| crystal | symmetry | system | theory | remark | result | expt. |
|---|---|---|---|---|---|---|
| ScAlN2 | I41/amd | (001) surface, 4.2 Å film | WC | - | calculated smallest direct gap 1.145 eV | - |
| TiSi | Cmmm | (010) surface, 16.5 Å film | LDA (VWN) | doubtful: it includes the strain energy of another functional's geometry | surface energy 1.50 J/m² | - |
| monoclinic Al4GeO8 | C2/m, No. 12 | - | PBEsol | - | energy of formation -2.82 eV per atom | - |
| HfZr4C2N3 | Cm | O substituting for C (next to 2 Hf and 4 Zr), 1 in 6 | PBEsol | - | density of states within about 0.4 eV of the Fermi level 0.265 states/eV per atom | - |
| MgMnO3 | R-3 | - | PBEsol | - | largest spin moment on one atom 2.651 μB | ordered moment 2.527 μB (for Mn, 3 K, powder neutron diffraction) |
| monoclinic GeSi5N8 | Pm, No. 6 | V_{Si}[0] defect (site 3 of 5), 28-atom cell | PBE | - | mean outward shift of the defect site's first shell of neighbours 0.137 Å; largest shift of a host atom 0.182 Å | - |
| SnSi3O8 | C2/m | - | PBE+D3(BJ) | - | calculated widest gap near the Fermi level 3.495 eV; calculated gap between filled and empty levels 3.495 eV | - |
| orthorhombic Ni2CoSi6 | Immm, No. 71 | V_{Ni}[0] defect, 36-atom cell | PBEsol | - | density of states within about 0.4 eV of the Fermi level 0.214 states/eV per atom | - |